CuAl2-type NiZr$_2$ by revTPSS => spin magnetic moment μ$_S$ on the nickel atom 0.00 Bohr magnetons
CdSb-type zinc monoarsenide by revPBE+D3 => formation energy from the elements -0.07 eV per atom
strontium indate (space group Pnma) by rVV10 => formation energy from the elements -2.15 eV per atom
kyawthuite (BiSbO4) (space group C2/c) by PBEsol, harmonic, on the crystal relaxed again in that (remark: without LO-TO splitting) => top zone-centre optical mode 734 1/cm; vs observed: highest zone-centre phonon = 783 cm⁻¹ (powder, Raman)